With DFT (PBEsol), we obtain for In2AlGaTe4 (Cm) a heat of formation of -0.3 eV per atom.
Calculations on NbPtSe$_{6}$Ti (P3m1) with BEEF-vdW yield a heat of formation of -0.7 eV per atom.
With PET-OMat-S (machine-learned potential), we obtain for Ag$_{3}$BaLu$_{2}$ (P4/mmm) a volume of 26 A^3/atom.
With DFT-LDA, we obtain for CaO3 (Aea2) a static dielectric constant of 10.
When unstrained SZn (15-layer polytype, R3m) is measured, the volume is 19.85 Å³/atom (diffraction). Calculations on 15R-SZn (+3% biaxial strain in the (0001) plane) with DFT-LDA yield a volume of 19 A^3/atom.
With r2SCAN meta-GGA, we obtain for Zn5Si (P-62m) (on the lattice of Cu5Si) a direction-averaged ω$_{p}$ of 9.908 eV, a ħω_p,ab of 9.527 eV, a c-axis unscreened plasma energy of 10.63 eV, a ⟨ρλ⟩ (orientational average) of 6.410 10⁻¹⁶ Ω m², an ab-plane ρ × λ of 6.787 10⁻¹⁶ Ω m² and a product of resistivity and electron mean free path along the c direction of 5.770 10⁻¹⁶ Ω m².
Calculations on LaCuAs2 (R-3m) with TM (remark: doubtful) yield a Fermi velocity averaged over the Fermi surface of 5.256 10⁵ m/s.
Calculations on AuCa$_{2}$ (I4/mmm) with DFT (PBEsol) (remark: doubtful) yield a D(E) averaged from about 0.2 eV below to about 0.2 eV above E$_{F}$ of 0.744 states/eV per atom and a Fermi velocity averaged over the Fermi surface of 4.999 10⁵ m/s.
With HSE06 hybrid DFT, we obtain for AuNiSrZn (R3m) a calculated VBM–CBM gap of 0.0 eV.
With r2SCAN meta-GGA, we obtain for IK$_{2}$N$_{3}$ (P4/mbm) a volume of 24 A^3/atom.
Calculations on Ir4Cd4AlB (C2/m) with DFT (PBEsol) yield a lowest zone-centre optic mode frequency (negative when imaginary) of 70.37 cm-1.
With r2SCAN meta-GGA, we obtain for Al2PBi (Pmc21) (remark: doubtful) an electron effective mass m* of 0.18 m_0.
With PET-OMat-S (machine-learned potential), we obtain for Al1 Au1 La1 Si2 (I4mm, #107) a heat of formation of -0.5 eV per atom.
With DFT (PBEsol), we obtain for HfZr2Pt3Ga3 (Amm2) (remark: without LO-TO splitting) a maximum zone-center phonon frequency (no LO-TO splitting) of 222 cm-1.
Calculations on VNi6Bi (P4/mmm) with r2SCAN meta-GGA yield a lowest zone-centre optic mode frequency (negative when imaginary) of 59.46 cm-1.
Calculations on W2TiMoTe8 (P-6m2) with rVV10 yield a D(E) averaged from about 0.4 eV below to about 0.4 eV above E$_{F}$ of 0.315 states/eV per atom, a G$_{H}$ of 22.17 GPa, an aggregate Young's modulus Y (VRH) of 55.63 GPa, an elastic constant C$_{11}$ of 97.12 GPa, an elastic constant C$_{12}$ of 30.96 GPa and an elastic constant C$_{13}$ of 15.82 GPa.